Mo2N (space group No. 59), neutral vacant nitrogen site, 24-atom cell by r2SCAN meta-GGA -> average outward displacement of the defect's nearest neighbors -0.089 Å, maximum host-atom displacement Δr_max 0.153 Å
MgAg2GeSe4 (space group I-4), (100) surface, 14.8 Å film by PET-OMat-S (machine-learned potential) -> surface energy σ 0.4 J/m²
Ca2LaTaO6(010) surface (space group No. 12), 11.7 Å film by r²SCAN+D3(BJ)-ATM -> surface energy σ 1.1 J/m²
YGa3 (space group R-3m) by DFT (PBEsol) -> volume per atom 19 Å³/atom
TlAu3O6 (space group C2/m), sheet, 1 layer by rVV10 -> heat of formation -0.3 eV/atom
ordered Ta0.75Nb0.25N(100) surface (space group No. 44), 4.4 Å film by DFT (PBEsol) -> surface energy σ 3.4 J/m²
Zr6FeBi2 (space group No. 157) by BEEF-vdW -> DOS within ~0.4 eV of EF 1.018 states/eV per atom
TiVO3 (space group R3c), neutral Ti vacancy, 40-atom cell by DFT (PBEsol) (remark: doubtful: the moment doesn't fit the electron count, so bands are partly filled on this k-mesh) -> net spin magnetisation per cell 0.859 Bohr magnetons, maximum atom-resolved spin moment 1.260 Bohr magnetons
BaPtGe3 (space group I4mm) by r2SCAN meta-GGA -> DOS within ~0.2 eV of EF 0.344 states/eV per atom
Pt7Ni2(11-20) surface (space group No. 162), 7.1 Å film by HSE06 hybrid DFT -> DOS within ~0.2 eV of EF 0.494 states/eV per atom, spin polarisation near the Fermi level -33.14 %, maximum atom-resolved spin moment 1.515 Bohr magnetons
Fe2Si3 (space group P-3m1), Al substituting for Fe, 1 in 18 by HSE06 hybrid DFT -> DOS within ~0.4 eV of EF 0.362 states/eV per atom
ZrRhZnIn (space group No. 216) by DFT-LDA -> DOS within ~0.4 eV of EF 0.415 states/eV per atom
filled β-Mn-type Mo3Pd2N by r2SCAN meta-GGA -> lattice parameter a 6.824 Å [experiment: a = 6.817 Å (synchrotron powder X-ray diffraction)]
Lu2TiSiO7 (space group Cm), S substituting for O (site 3 of 5), 1 in 21 by DFT (PBEsol) -> substitution energy 3.8 eV
Ba2UZnO6 (space group No. 225), neutral uranium on the zinc site, 40-atom cell by DFT (PBEsol) (remark: doubtful) -> maximum atom-resolved spin moment 0.803 Bohr magnetons
Hf2ZrNbN3(11-20) surface (space group No. 160), 6.3 Å film by PET-OMat-S (machine-learned potential) -> surface energy σ 1.9 J/m²
TaVRuAl(110) surface (space group No. 216), 4.4 Å film by PBEsol+SOC (remark: doubtful: it includes the strain energy of another functional's geometry) -> surface energy σ 2.5 J/m²
SnGe6Se3Te4 (space group No. 8), neutral hydrogen in an interstitial position, 56-atom cell, from the pure elements by r²SCAN+SOC (remark: doubtful: it includes the strain energy of another functional's geometry) -> ΔEf 1.1 eV
TaWS3Te (space group No. 1), neutral tellurium on the tantalum site (6-fold site), 24-atom cell, from the pure elements by PET-OMAD-S (machine-learned potential) (remark: doubtful: it includes the strain energy of another functional's geometry) -> ΔEf 6.0 eV
scheelite-type ScVO4 (space group No. 88), indium incorporated on the scandium sublattice, 1 in 4 by GW (G₀W₀@r²SCAN) -> theoretical widest DOS gap near the Fermi level EF 3.982 eV, theoretical E_gap (HOMO-LUMO) 3.982 eV [experiment: undoped ScVO4 (I41/amd): optical gap = 3.49 eV (77 K, lowest band of the luminescence excitation spectrum)]
MoW2FeS4 (space group No. 2) by r2SCAN meta-GGA -> total magnetic moment per atom 0.5 Bohr magnetons per atom
Zn3Ga5 (space group No. 166) by DFT (PBEsol) -> DOS within ~0.4 eV of EF 0.354 states/eV per atom
In2Al5GaP6Sb2 (space group No. 6) by HSE06 hybrid DFT (remark: doubtful: it includes the strain energy of another functional's geometry) -> ΔE_mix vs. R3m InAl3P3Sb and R3m InGa3P3Sb -11.26 meV per atom
In7As2Sb5 (space group No. 1), sulfur incorporated on the arsenic sublattice (site 2 of 2), 1 in 4 by r²SCAN+SOC (remark: doubtful: it includes the strain energy of another functional's geometry) -> substitution energy 0.0 eV
wurtzite CdSe(10-10) surface, 14.9 Å film by r2SCAN meta-GGA -> ionization energy 6.0 eV [experiment: CdSe (P63mc): ionisation energy = 6.65 eV]
CoNi5 (space group P-6m2), (11-20) surface, 3.7 Å film by DFT (PBEsol) -> total magnetic moment per atom 0.9 Bohr magnetons per atom
PrCu2Sn2(100) surface (space group No. 129), 4.4 Å film by DFT (PBEsol) -> vacuum work function 4.2 eV
RhCo6Pt (space group No. 123) by PBEsol+DMFT -> largest persistent d-electron local moment in the paramagnet 1.040 Bohr magnetons, largest unscreened (instantaneous) d-shell local moment 1.720 Bohr magnetons
InAl2C (space group No. 194), lead incorporated on the indium sublattice, 1 in 8 by r²SCAN+rVV10+SOC -> DOS within ~0.4 eV of EF 0.146 states/eV per atom
KRhTe2(10-10) surface (space group No. 164), 10.6 Å film by DFT (PBEsol) -> vacuum work function 4.0 eV
In2NAs(110) surface (space group No. 26), 6.7 Å film by DFT (PBEsol) -> E_vac − E_CBM 4.3 eV
Hf5NbFe4 (space group No. 123) by HSE06 hybrid DFT -> theoretical band gap 0.0 eV